Within PBEsol+DMFT, CrMnRuAs (space group No. 216) is found to have a long-time d-shell moment in the paramagnet (maximum over sites) of 3.445 μB and a largest instantaneous d-shell moment m_inst of 3.624 μB.
Within GGA-PBEsol, the (001) surface of Pt8Ge (space group I4/mmm) (4.0 Å film) (remark: doubtful) is found to have a D(E) averaged from about 0.2 eV below to about 0.2 eV above E_F of 1.323 states/eV per atom.
Within AM05, a neutral Ga-site vacancy in MgPd4Zn2Ga (space group No. 123) (32-atom cell, chemical potentials of the pure elements) (remark: doubtful: it includes the strain energy of another functional's geometry) is found to have a formation enthalpy of 1.93 eV.
N replacing O (site 1 of 3) in huntite-type TmAl3B4O12 (site fraction 1/24) was studied in HSE, where its calculated gap between the highest occupied and lowest unoccupied levels equals 3.747 eV, its net magnetic moment of the simulation cell (spin only) equals 5 μB and its highest spin moment of any atom equals 1.983 μB.
MoAs(11-20) surface (space group No. 187) (8.3 Å slab) was studied in HSE, where its calculated band-gap energy equals 0.00 eV.
Within r²SCAN+rVV10, Mn replacing Ge (site 5 of 7) in Ge7C5 (space group No. 8) (site fraction 1/21) is found to have a D(E) averaged from about 0.4 eV below to about 0.4 eV above E_F of 0.157 states/eV per atom, a DOS spin polarization near E_F of 11.92 %, a net magnetic moment of the simulation cell (spin only) of 4.033 μB and a highest spin moment of any atom of 3.289 μB.
Within HSE, LaYCu2O4 (space group No. 164) is found to have a calculated E_g (direct) of 3.984 eV.
Rh2NiAl(110) surface (space group No. 225) (8.3 Å slab) was studied in HSE, where its D(E) averaged from about 0.2 eV below to about 0.2 eV above E_F equals 0.248 states/eV per atom, its DOS spin polarization near E_F equals -23.67 % and its highest spin moment of any atom equals 1.359 μB.
Within HSE, a thin film exposing the (10-10) face of Ti6Bi2P (~12 Å thick, indexed on the ordered crystal's axes, outermost Ti replaced by Sc) is found to have a calculated band-gap energy of 0.00 eV.
The (001) surface of Sc2Hf2N3 (space group C2/m) (10.8 Å film) was studied in HISS, where its vacuum work function equals 3.02 eV.
Within r²SCAN+D3(BJ)-ATM, Cd replacing Ti in BaTiO3 (space group No. 38) (site fraction 1/8) (remark: doubtful: the moment doesn't fit the electron count, so bands are partly filled on this k-mesh) is found to have a net magnetic moment of the simulation cell (spin only) of 1.353 μB and a highest spin moment of any atom of 0.161 μB.
A neutral Se-on-Nb antisite in Na3NbS2Se2 (space group No. 42) (32-atom supercell) was studied in r²SCAN+rVV10, where its net magnetic moment of the simulation cell (spin only) equals 1 μB and its highest spin moment of any atom equals 0.277 μB.
Within GGA-PBEsol, CaZn2Sb2(10-11) surface (space group No. 164) (10.2 Å slab) is found to have a calculated band-gap energy of 0.34 eV. Experiment gives bulk CaZn2Sb2 (P-3m1) a band gap of 0.26 eV (polycrystal, thermal gap from the Seebeck maximum).
Within r²SCAN, P replacing C in Zr4SiC2 (space group No. 63) (site fraction 1/8) is found to have a unit-cell parameter a of 3.491 Å, a unit cell dimension b of 11.30 Å, a lattice parameter c of 11.79 Å, a doped-site bond distance d_avg, averaged over the 6 nearest neighbours of 2.518 Å and a relative change in volume per atom of 2.653 %.
A neutral H interstitial in K2PtCl6-type Rb2ZrCl6 (36-atom supercell) was studied in BLYP, where its net magnetic moment of the simulation cell (spin only) equals 0.996 μB and its highest spin moment of any atom equals 0.331 μB.
Within SevenNet-l3i5 (machine-learned potential), a neutral Ca-on-In antisite (10-fold site) in CaCu4In8 (space group C2/m) (26-atom cell, from the pure elements) is found to have a formation enthalpy of -0.81 eV.